Calculated properties

r²SCAN gives cubic GeHf3O8 [P-43m] a first moment of the normalized hafnium partial phonon density of states of 162 cm^-1, a first moment of the normalized germanium partial phonon density of states of 292 cm^-1 and a first moment of the normalized oxygen partial phonon density of states of 488 cm^-1.
As measured, TaRh3 (Pm-3m) has a volume of 14.38 Å³/atom (diffraction). r²SCAN gives L12 TaRh3 [Pm-3m] a ΔVZP/V_static of 0.28 % of volume, a V(300 K) of 14.53 Å³ per atom, a mass density at 300 K of 13.99 g/cm3, a static bulk modulus B0 of 285 GPa, a bulk modulus K at T = 0 K of 282 GPa and a bulk modulus K at T = 300 K of 277 GPa.
r²SCAN gives trigonal BaO6WZr [P-31c] a wavenumber of the most intense infrared band of 416 cm^-1, an IR intensity of the most intense mode of 4021 km/mol, a total IR intensity of 9973 km/mol and a highest polar LO phonon frequency of 717 cm^-1.
r²SCAN predicts that delafossite AgLuO2 has a wavenumber of the most intense infrared band of 304 cm^-1, an IR intensity of the most intense mode of 1438 km/mol, a total IR intensity of 2317 km/mol and a highest polar LO phonon frequency of 639 cm^-1.
r2SCAN+U and HSE06 predicts that BaMn2F6 [P-31m] has a highest polar LO phonon frequency of 451 cm^-1.
r²SCAN gives orthorhombic CaMgO4Sn [Imma] (T/K = 600) a frequency below which phonons contribute 50% of κL of 72 cm^-1 and a frequency below which phonons contribute 90% of κL of 227 cm^-1.
HSE06 + SOC gives orthorhombic O6Pd2PtZn [Cmmm] a ni(300 K) of 1.6e+18 cm^-3, a ni(600 K) of 1.6e+19 cm^-3 and a ni(900 K) of 5.8e+19 cm^-3.
r²SCAN gives the Sn 3d core level of α-Sn [Fd-3m] (reference: white tin, in space group 141) a binding energy below the Fermi energy of 485.17 eV, a ΔBE of 0.27 eV, a core-level shift in the initial-state approximation of 0.07 eV and a core-hole screening contribution to the binding energy shift of 0.20 eV.
r2SCAN + SOC gives rhombohedral InS [R-3m] an intrinsic Seebeck coefficient at 600 K of -406 μV/K and an intrinsic Seebeck coefficient at 900 K of -276 μV/K.
r²SCAN predicts that AgPtF6 [C2/c] (remark: has imaginary modes; may be too low, without LO-TO splitting) has a phonon cut-off frequency ν_max of 595 cm^-1.
r2SCAN + SOC predicts that electrons in Cs2NaYCl6 [Fm-3m] has a peak relaxation-time-normalized power factor at 300 K of 17 ×10¹⁰ W/(m K² s), a peak relaxation-time-normalized power factor at 600 K of 30 ×10¹⁰ W/(m K² s) and a peak relaxation-time-normalized power factor at 900 K of 33 ×10¹⁰ W/(m K² s).
HSE06 + SOC gives tetragonal CuGeHf [I4/mmm] a ni(300 K) of 4.9e+21 cm^-3, a ni(600 K) of 4.9e+21 cm^-3 and a ni(900 K) of 5e+21 cm^-3.